Computed values

mercury selenide (HgSe) (Pmmn, no. 59), (100) surface plane, film 6.5 angstroms in thickness by HSE => CBM depth below vacuum 4.6 eV
Cu3Au-type MnNi3 by PET-OMat-S (machine-learned potential) => longitudinal sound speed in the polycrystalline material 5.917 km s⁻¹, transverse elastic wave velocity in the polycrystal 3.257 km s⁻¹, θD from the mean sound velocity 482.4 K
Ti3Pt2NiGe3 (Imm2, no. 44), substitutional In on the Ge site (next to 2 Ni, 2 Pt and 6 Ti), 1 out of 12 by r²SCAN => lattice constant a 4.138 angstrom, cell length b 12.45 angstrom, cell length c 5.891 angstrom, average bond length at the dopant site (10 nearest neighbors) 2.811 angstrom, ΔV_atom/V_atom 1.278 %
CoPtNi3Al3 (Pm), neutral Al vacancy (site 2 of 3), 24-atom cell, from the pure elements by r2SCAN+rVV10 => defect formation enthalpy ΔHf 3.3 eV
Zr3Si5C8 (P3m1, no. 156), substitutional Ge on the C site (site 5 of 8), 1 out of 24 by HSEsol => computed largest energy gap near the Fermi level 0.977 eV, computed energy gap between occupied and unoccupied states 0.977 eV
NaSc2BiO6 (R3, no. 146), neutral Na-on-Bi antisite, supercell size: 40 atoms by r²SCAN => average outward breathing displacement of the defect's nearest neighbours 0.185 angstrom, largest displacement magnitude among host-lattice atoms 0.272 angstrom
Zr6PdIn (I4/mmm, no. 139), (100) surface plane, film 11.0 angstroms in thickness by HSE12s (remark: doubtful: it includes the strain energy of another functional's geometry) => surface energy σ 1.6 J m⁻²
Lu2Au2In (P4/mbm, no. 127), (100) surface plane, film 3.9 angstroms in thickness by rMS-RPBEl => WF 3.6 eV
ScZr3Cu4 (P4/mmm, no. 123), (110) surface plane, film 9.1 angstroms in thickness by GGA-PBEsol => WF 3.7 eV
plutonium triiodide (PuI3) (Cmcm, no. 63) by BEEF-vdW (remark: doubtful) => DOS within ~0.4 eV of EF 1.434 states/eV per atom, spin polarization near EF 99.01 %
ScZn2Ge (P4/mmm, no. 123), neutral vacant Ge site, supercell size: 32 atoms, reference: pure elements by HSE (remark: doubtful: it includes the strain energy of another functional's geometry) => defect formation enthalpy ΔHf 2.0 eV
Y3Sc5N8 (Pm, no. 6), neutral vacant Sc site (site 1 of 5), supercell size: 32 atoms by r2SCAN+D3(BJ)-ATM (remark: doubtful: the moment doesn't fit the electron count, so bands are partly filled on this k-mesh) => net spin magnetisation per cell 2.812 μB, largest single-site spin moment (m_max) 0.471 μB
SbAsS3 (Pnma, no. 62), substitutional Cl on the S site (2-fold site), 1 out of 24 by HSE06+D3(BJ) => computed largest energy gap near the Fermi level 1.173 eV, computed energy gap between occupied and unoccupied states 0.000 eV; vs expt.: SbAsS3 (amorphous): optical gap = 1.93 eV (film, 298 K, indirect allowed Tauc fit, as-prepared, optical transmission)
Mg2Pd3Sb (P-3m1, no. 164), (11-20) surface plane, film 9.1 angstroms in thickness by r²SCAN => surface energy σ 0.9 J m⁻²
L21 TmPd2Sn by OFR2 => DOS within ~0.2 eV of EF 2.403 states/eV per atom, mean carrier speed at the Fermi energy 1.534 10⁵ m/s, spin polarization near EF -81.65 %, largest single-site spin moment (m_max) 1.499 μB
SrPt2B (P3_212, no. 153) by r2SCAN+SOC => DOS within ~0.4 eV of EF 0.354 states/eV per atom
Fe4Co7Pt3 (P4mm, no. 99) by AM05 (remark: doubtful: it includes the strain energy of another functional's geometry) => ΔHf 0.0 eV atom⁻¹
FeCoAl2 (Fm-3m, no. 225) by DFT-LDA => DOS within ~0.2 eV of EF 0.914 states/eV per atom, mean carrier speed at the Fermi energy 2.882 10⁵ m/s
La3Fe2Sb3O14 (R-3m) by HSE => net magnetic moment μ 0.4 μB/atom
BaAu3Ga2 (P6/mmm), neutral H interstitial, 36-atom cell, from the pure elements by HSE (remark: doubtful: it includes the strain energy of another functional's geometry) => defect formation enthalpy ΔHf 0.3 eV
CaMgSbI (R-3m, no. 166) by r2SCAN+D3(BJ) => ΔHf -1.3 eV atom⁻¹
Lu4Zr3O12 (P-1) by r²SCAN => lattice constant a 6.267 angstrom, cell length b 6.287 angstrom, cell length c 6.433 angstrom
La2InGe (Amm2, no. 38), (010) surface plane, film 6.9 angstroms in thickness by GGA-PBEsol (remark: doubtful: the cell's symmetry or starting geometry may have kept it from a lower structure) => WF 3.2 eV
Y5IrZn4 (P4/mmm, no. 123), (110) surface plane, film 4.9 angstroms in thickness by SevenNet-l3i5 (machine-learned potential) => surface energy σ 0.7 J m⁻²
Cs2NbBr2I4 (C2/m, no. 12) by PET-OMat-S (machine-learned potential) => VRH shear modulus G 2.81 GPa, VRH Young's modulus 7.34 GPa, isotropic Poisson ratio (VRH) 0.305, longitudinal sound speed in the polycrystalline material 1.541 km s⁻¹, transverse elastic wave velocity in the polycrystal 0.817 km s⁻¹, θD from the mean sound velocity 76.45 K
MgMn2Cl6 (C2/m, no. 12) by r2SCAN+rVV10 (remark: not the ground state; doubtful) => orientationally averaged effective hole mass (harmonic average) 2.700 mₑ
TaRh2 (Pnma) by HSE => computed electronic band gap 0.0 eV
aluminum (Al) (R-3m, no. 166), (11-20) surface plane, film 11.4 angstroms in thickness by PET-OMat-S (machine-learned potential) => surface energy σ 0.9 J m⁻²; vs expt.: Al (Fm-3m): mean surface energy = 0.98 J/m²
AuTe2Cl (P1) by r2SCAN+D3(BJ) => volume per atom 28 Å3/atom; vs expt.: AuTe2Cl (Cmcm): volume = 26.16 Å³/atom (diffraction)
ordered Mg0.25Cd0.25Hg0.5Te0.375Se0.625 (I4mm, no. 107) by r²SCAN (remark: doubtful: the cell and its end members may not have kept one structure) => mixing energy relative to MgCdHg2Te4 and MgCdHg2Se4 in the P4mm structure 43.89 meV atom⁻¹
Sr4IrPt3Si4 (I-42m, no. 121) by r²SCAN => volume per atom 25 Å3/atom
Fe3Co2Ni2 (R3m), (11-20) surface, 3.7 Å film by r²SCAN => net magnetic moment μ 2.1 μB/atom